Formula, Symmetry, System, observed, Functional, Remark, Result
rock-salt rubidium hydride, -, -, -, PET-OMAD-S (machine-learned potential), -, shear modulus (Hill average) 9.05 GPa; Young's modulus (Hill average) 22.69 GPa; elastic constant C11 30.85 GPa; elastic constant C12 7.51 GPa; elastic constant C44 7.63 GPa; highest zone-centre vibration of the computed cell 697.1 cm⁻¹
coloradoite (mercury(II) telluride), -, under an applied pressure of 8 GPa, "HgTe (F-43m) at ambient pressure: shear modulus 14.6 GPa (290 K, Hill average from single-crystal stiffnesses), Young's modulus 39.4 GPa (290 K, Hill average from single-crystal stiffnesses), C44 20.4 GPa (single crystal, 290 K), Poisson's ratio 0.344 (isotropic average of measured elastic constants); HgTe (zinc blende, F-43m) at ambient pressure: C11 53.6 GPa (300 K), C12 36.6 GPa (300 K)", GGA-PBEsol, -, shear modulus (Hill average) 9.40 GPa; Young's modulus (Hill average) 27.12 GPa; elastic constant C11 86.06 GPa; elastic constant C12 77.02 GPa; elastic constant C44 15.26 GPa; Poisson's ratio (Hill average) 0.444
rhombohedral AlBNAs, No. 160, -, -, GGA-PBEsol, -, shear modulus (Hill average) 103.2 GPa; Young's modulus (Hill average) 252.8 GPa; elastic constant C11 338.0 GPa; elastic constant C12 72.66 GPa; elastic constant C13 51.36 GPa
Li3Sb, Fm-3m, -2.25% uniaxial strain along [111], -, GGA-PBEsol, -, "shear modulus (Hill average) 29.35 GPa; Young's modulus (Hill average) 69.50 GPa; energy relative to the unstrained cell 2.784 meV/atom; uniaxial stress, positive in tension -2.422 GPa; Poisson's ratio (Hill average) 0.184"
trigonal Bi2Mg2Ba, No. 164, -, -, LDA, -, shear modulus (Hill average) 24.14 GPa; Young's modulus (Hill average) 59.90 GPa; elastic constant C11 71.77 GPa; elastic constant C12 22.51 GPa; elastic constant C13 23.14 GPa
AlB2-type TaB2, P6/mmm, -, "shear modulus 228 GPa (powder), Young's modulus 478 GPa (ceramic, 298 K, extrapolated to zero porosity)", PET-OMAD-S (machine-learned potential), -, shear modulus (Hill average) 182.0 GPa; Young's modulus (Hill average) 445.2 GPa; elastic constant C11 521.4 GPa; elastic constant C12 123.1 GPa; elastic constant C13 190.2 GPa; elastic constant C33 373.1 GPa
ilmenite-type zinc metasilicate, -, -, -, GGA-PBEsol, -, shear modulus (Hill average) 68.85 GPa; Young's modulus (Hill average) 185.9 GPa; elastic constant C11 431.5 GPa; elastic constant C12 163.1 GPa; elastic constant C13 99.76 GPa
trigonal WSiC2, No. 156, -, -, MACE-MPA-0 (machine-learned potential), -, shear modulus (Hill average) 84.12 GPa; Young's modulus (Hill average) 215.8 GPa; elastic constant C11 283.1 GPa; elastic constant C12 70.87 GPa; elastic constant C13 122.2 GPa; elastic constant C33 303.7 GPa
antifluorite dirubidium telluride, No. 225, -2% [001] uniaxial strain, -, GGA-PBEsol, -, "shear modulus (Hill average) 5.69 GPa; Young's modulus (Hill average) 14.93 GPa; energy relative to the unstrained cell 1.007 meV/atom; uniaxial stress, positive in tension -0.319 GPa; Poisson's ratio (Hill average) 0.312"
B2 RuGa, Pm-3m, on the lattice of RuAl, -, PET-OMAD-S (machine-learned potential), -, shear modulus (Hill average) 94.39 GPa; Young's modulus (Hill average) 247.9 GPa; elastic constant C11 314.9 GPa; elastic constant C12 174.1 GPa; elastic constant C44 114.9 GPa; Poisson's ratio (Hill average) 0.313
CsCl-type caesium iodide, -, -, "shear modulus 7.2 GPa, Young's modulus 18 GPa, C11 24.46 GPa (CsCl type, single crystal, 298 K, adiabatic), C12 6.6 GPa (CsCl structure, 298 K, adiabatic), C44 6.2 GPa (single crystal, 298 K, adiabatic)", GGA-PBEsol, -, shear modulus (Hill average) 7.93 GPa; Young's modulus (Hill average) 19.71 GPa; elastic constant C11 24.94 GPa; elastic constant C12 6.76 GPa; elastic constant C44 7.23 GPa
GaBNAs, P-6m2, -, -, PET-OMAD-S+D3(BJ) (machine-learned potential), -, shear modulus (Hill average) 34.90 GPa; Young's modulus (Hill average) 91.54 GPa; elastic constant C11 376.3 GPa; elastic constant C12 152.0 GPa; elastic constant C13 6.00 GPa; elastic constant C33 41.28 GPa
half-Heusler NiScSb, -, -, -, GGA-PBEsol, -, shear modulus (Hill average) 72.45 GPa; Young's modulus (Hill average) 179.6 GPa; elastic constant C11 216.8 GPa; elastic constant C12 63.62 GPa; elastic constant C44 69.83 GPa
tetragonal Cd3V, No. 139, -, -, PET-OMat-S (machine-learned potential), doubtful: it relaxed to a cell whose proportions differ from the given one's by over 8%, shear modulus (Hill average) 16.67 GPa; Young's modulus (Hill average) 45.79 GPa; elastic constant C11 83.11 GPa; elastic constant C12 47.98 GPa; elastic constant C13 57.60 GPa; elastic constant C33 59.67 GPa
MoSi2-type Al2Os, -, "(110) biaxial strain, ε = +0.5%", -, GGA-PBEsol, -, "shear modulus (Hill average) 146.9 GPa; Young's modulus (Hill average) 351.8 GPa; energy relative to the unstrained cell 0.939 meV/atom; mean in-plane stress, positive in tension 2.201 GPa; Poisson's ratio (Hill average) 0.197"
indium monoarsenide, -, -, "shear modulus 29.5 GPa (isotropic average of measured elastic constants), Young's modulus 76 GPa (polycrystal), C11 83.3 GPa (cubic, 298 K), C12 45.26 GPa (zinc blende, 300 K), C44 39.59 GPa (zinc blende, 300 K), Poisson's ratio 0.28 (polycrystal)", PET-OMAD-S (machine-learned potential), -, shear modulus (Hill average) 26.29 GPa; Young's modulus (Hill average) 67.90 GPa; elastic constant C11 76.65 GPa; elastic constant C12 42.99 GPa; elastic constant C44 35.46 GPa; Poisson's ratio (Hill average) 0.291
cubic elemental lead, No. 225, -, "shear modulus 5.4 GPa (polycrystal, rolled), Young's modulus 15.9 GPa (293 K), C11 49.66 GPa (fcc, single crystal, 296 K), C12 41.4 GPa (single crystal, 298 K), C44 14.4 GPa (single crystal, 293 K, ultrasonic), Poisson's ratio 0.44 (fcc, 298 K)", GGA-PBEsol, -, shear modulus (Hill average) 12.13 GPa; Young's modulus (Hill average) 33.48 GPa; elastic constant C11 54.68 GPa; elastic constant C12 42.77 GPa; elastic constant C44 19.45 GPa; Poisson's ratio (Hill average) 0.381
L12 hafnium trialuminide, -, -, -, PET-OMAD-S (machine-learned potential), -, shear modulus (Hill average) 46.35 GPa; Young's modulus (Hill average) 121.3 GPa; elastic constant C11 148.4 GPa; elastic constant C12 84.21 GPa; elastic constant C44 59.32 GPa; Poisson's ratio (Hill average) 0.308
AgHF2, R-3m, -, -, GGA-PBE, -, shear modulus (Hill average) 4.99 GPa; Young's modulus (Hill average) 14.32 GPa; elastic constant C11 41.07 GPa; elastic constant C12 30.71 GPa; elastic constant C13 35.01 GPa
cubic Ir3Cu, No. 221, -, -, PET-OMAD-S (machine-learned potential), -, shear modulus (Hill average) 117.9 GPa; Young's modulus (Hill average) 312.3 GPa; highest zone-centre vibration of the computed cell 198.8 cm⁻¹; energy of mixing from Ir and Cu in the Fm-3m structure 198.0 meV/atom; Poisson's ratio (Hill average) 0.325; longitudinal speed of sound in a polycrystal 4.813 km/s
cubic sodium trifluorozincate, -, -, -, GGA-PBE, -, shear modulus (Hill average) 29.50 GPa; Young's modulus (Hill average) 78.10 GPa; elastic constant C11 129.5 GPa; elastic constant C12 46.12 GPa; elastic constant C44 23.33 GPa
tetragonal In3As2Sb, No. 119, -, -, GGA-PBEsol, -, shear modulus (Hill average) 23.70 GPa; Young's modulus (Hill average) 61.53 GPa; elastic constant C11 87.94 GPa; elastic constant C12 24.90 GPa; elastic constant C13 40.19 GPa; elastic constant C33 70.94 GPa
trigonal PdRb2C2, No. 164, -, -, GGA-PBEsol, -, shear modulus (Hill average) 14.90 GPa; Young's modulus (Hill average) 39.15 GPa; elastic constant C11 36.14 GPa; elastic constant C12 17.45 GPa; elastic constant C13 10.22 GPa
rhombohedral strontium nitride hydride, No. 166, -, -, GGA-PBEsol, -, shear modulus (Hill average) 31.59 GPa; Young's modulus (Hill average) 76.59 GPa; elastic constant C11 108.2 GPa; elastic constant C12 26.58 GPa; elastic constant C13 20.07 GPa